{"formula": "orthorhombic Li2BaGeSe2S2", "sg": "Fmm2, orthorhombic", "xc": "PET-OMAD-S (machine-learned potential)", "shear modulus (VRH average) [GPa]": 20.23, "aggregate Young's modulus Y (VRH) [GPa]": 51.34, "Poisson's ratio (Voigt–Reuss–Hill average)": 0.269, "longitudinal sound speed in the polycrystalline material [km s⁻¹]": 4.020, "isotropic aggregate V_S [km s⁻¹]": 2.261, "θ_D^el [K]": 261.9}
{"formula": "tetragonal BaPd2Au4", "sg": "I4/mmm, tetragonal", "xc": "r2SCAN-L", "electronic DOS in a window of about ±0.2 eV centered on the Fermi energy [states/eV per atom]": 0.358}
{"formula": "GaAl3N3As", "sg": "Cm", "case": "at 8 GPa", "xc": "DFT (LDA)", "electronic DOS in a window of about ±0.2 eV centered on the Fermi energy [states/eV per atom]": 0.084}
{"formula": "orthorhombic MoCoRh5Ga", "sg": "Pmmm, orthorhombic", "xc": "HSEsol", "volume per atom [A^3/atom]": 13.0}
{"formula": "tetragonal Rb2NaTeH", "sg": "P4/mmm, tetragonal", "xc": "PET-OMat-S (machine-learned potential)", "B_0 [GPa]": 15}
{"formula": "cubic MnPd2Pb", "sg": "Fm-3m, cubic", "case": "biaxially strained by +2.4% in the (001) plane", "xc": "LAK", "electronic DOS in a window of about ±0.2 eV centered on the Fermi energy [states/eV per atom]": 0.427, "average Fermi velocity [10⁵ m/s]": 7.165, "spin polarisation of the electronic states near the Fermi level [%]": -11.18, "maximum local spin moment [μ_B]": 4.325, "⟨σ_∥⟩ (tension positive) [GPa]": 0.974}
{"formula": "trigonal TiSnS4", "sg": "P3m1, trigonal", "case": "-3% (0001) biaxial strain, out-of-plane dimension fixed", "xc": "r2SCAN+D3(BJ)", "energy difference ΔE with respect to the unstrained lattice [meV/atom]": 23.09, "⟨σ_∥⟩ (tension positive) [GPa]": -6.190}
{"formula": "rhombohedral In4AlAs4Sb", "sg": "R3m, rhombohedral", "xc": "DFT (LDA)", "remark": "doubtful: it includes the strain energy of another functional's geometry", "formation energy per atom [eV per atom]": -0.18}
{"formula": "β-V2O5", "sg": "P21/m", "case": "-1.2% biaxial strain in the (001) plane", "xc": "HSE06+D3(BJ)", "theoretical min. direct gap [eV]": 3.333, "energy difference ΔE with respect to the unstrained lattice [meV/atom]": 2.737, "⟨σ_∥⟩ (tension positive) [GPa]": -3.314, "measured": "unstrained V2O5 (Pmmn): smallest direct gap = 2.3 eV (powder, diffuse reflectance)"}
{"formula": "rhombohedral BaSrS2O8", "sg": "R-3, rhombohedral", "xc": "PET-MAD-S 1.6+D3(BJ) (machine-learned potential)", "volume per atom [A^3/atom]": 14.3}
{"formula": "orthorhombic Ta2NbWRu2", "sg": "Cmmm, orthorhombic", "case": "ε_[001] = +3%, uniaxial", "xc": "PET-OMAD-S (machine-learned potential)", "volume per atom [A^3/atom]": 16.0}
{"formula": "tetragonal RbGaF4", "sg": "P4/mmm, tetragonal", "xc": "DFT-PBEsol", "min. optical phonon freq. at Γ (imag. as negative) [cm-1]": 40.41}
{"formula": "tetragonal Ba2PtH4", "sg": "I4/mmm, tetragonal", "xc": "DFT-PBEsol", "min. optical phonon freq. at Γ (imag. as negative) [cm-1]": 61.37}
{"formula": "orthorhombic Sr2Au", "sg": "Pnnm, orthorhombic", "case": "biaxially strained by -1.2% in the (010) plane", "xc": "DFT-r2SCAN", "cell parameter a [Å]": 7.164, "unit-cell parameter b [Å]": 7.673, "c-axis length [Å]": 4.477, "density [g/cc]": 5.022, "average distance from each atom to its closest neighbor [Å]": 3.112, "shortest Sr–neighbor distance in the first coordination shell [Å]": 3.112}
{"formula": "Fe2GaV", "sg": "Fm-3m", "xc": "DFT-PBEsol", "min. optical phonon freq. at Γ (imag. as negative) [cm-1]": 216.5}
{"formula": "rhombohedral Ba2CaZn3O3S3", "sg": "R3, rhombohedral", "case": "biaxially strained by -1.5% in the (0001) plane", "xc": "DFT-HSE06", "theoretical min. direct gap [eV]": 3.793}
{"formula": "In2Ga2S3Se", "sg": "Cm", "case": "+1% biaxial strain in the (100) plane", "xc": "HSE06+D3(BJ)", "volume per atom [A^3/atom]": 24.1}
{"formula": "trigonal ZrNbVN3", "sg": "P-3m1, trigonal", "xc": "DFT-PBEsol", "min. optical phonon freq. at Γ (imag. as negative) [cm-1]": 79.08, "phonon resistivity ρ_ph perpendicular to c at room temperature [micro-ohm cm]": 26.47, "phonon-limited resistivity along the c axis at room temperature [micro-ohm cm]": 64.52, "electron-phonon interaction constant lambda": 0.291, "electron MFP at room temperature [nm]": 6.113}
{"formula": "tetragonal LuInV2O8", "sg": "I-4, tetragonal", "xc": "r2SCAN+D3(BJ)-ATM", "remark": "doubtful", "reciprocal of the direction-averaged inverse hole effective mass [m_0]": 2.456}
{"formula": "rhombohedral Al4PAs3", "sg": "R3m, rhombohedral", "xc": "PET-OMAD-S (machine-learned potential)", "remark": "without LO-TO splitting", "ω_max(Γ) [cm-1]": 430}
{"formula": "orthorhombic Rb4HCl3", "sg": "Cmmm, orthorhombic", "xc": "DFT-PBEsol", "θ_D^el [K]": 176.2}
{"formula": "orthorhombic Co4CuAgAl2", "sg": "Cmmm, orthorhombic", "xc": "WC", "magnetization M [μB/atom]": 0.55}
{"formula": "hexagonal Zr4In3", "sg": "P6/mmm, hexagonal", "xc": "WC", "electronic DOS in a window of about ±0.2 eV centered on the Fermi energy [states/eV per atom]": 0.409}
{"formula": "hexagonal Be2Ta", "sg": "P6/mmm, hexagonal", "case": "at the lattice parameters of Be2Zr", "xc": "DFT-r2SCAN", "electronic DOS in a window of about ±0.2 eV centered on the Fermi energy [states/eV per atom]": 0.373, "average Fermi velocity [10⁵ m/s]": 5.276, "direction-averaged Drude plasma frequency [eV]": 4.655, "ħω_p,ab [eV]": 3.683, "intraband plasma energy for polarisation parallel to the c axis [eV]": 6.155, "ρ_0λ averaged over transport directions [10⁻¹⁶ Ω m²]": 12.94}
{"formula": "trigonal MgYAlSn2", "sg": "P3m1, trigonal", "xc": "DFT-HSE06", "stiffness matrix element C33 [GPa]": 97.09, "stiffness matrix element C44 [GPa]": 33.96, "Poisson's ratio (Voigt–Reuss–Hill average)": 0.264, "longitudinal sound speed in the polycrystalline material [km s⁻¹]": 4.558, "isotropic aggregate V_S [km s⁻¹]": 2.580, "θ_D^el [K]": 288.0}
{"formula": "monoclinic KGaGeSe2S2", "sg": "C2, monoclinic", "xc": "DFT-r2SCAN", "average electron effective mass [m_0]": 0.47}
{"formula": "tetragonal WAg2Cu", "sg": "P4/mmm, tetragonal", "xc": "DFT-r2SCAN", "theoretical bandgap energy [eV]": 0.00}
{"formula": "orthorhombic Ti2TaSi3", "sg": "Pmmm, orthorhombic", "xc": "DFT-HSE06", "formation energy per atom [eV per atom]": -0.41}
{"formula": "K3LuBr6", "sg": "C2/m", "xc": "r2SCAN+D3(BJ)-ATM", "remark": "doubtful: it includes the strain energy of another functional's geometry", "formation energy per atom [eV per atom]": -2.21}
{"formula": "tetragonal Cs5AgCl4", "sg": "I4/mmm, tetragonal", "xc": "DFT-PBEsol", "formation energy per atom [eV per atom]": -1.56}
{"formula": "trigonal SrCa2N2", "sg": "P-3m1, trigonal", "xc": "DFT-PBEsol", "min. optical phonon freq. at Γ (imag. as negative) [cm-1]": 81.29, "mean high-frequency relative permittivity": 6.142, "mean long-wavelength refractive index": 2.478}
{"formula": "hexagonal Hf2S", "sg": "P63/mmc, hexagonal", "case": "ε_[11-20] = -1.2%, uniaxial", "xc": "DFT-PBEsol", "remark": "without LO-TO splitting", "ω_max(Γ) [cm-1]": 326}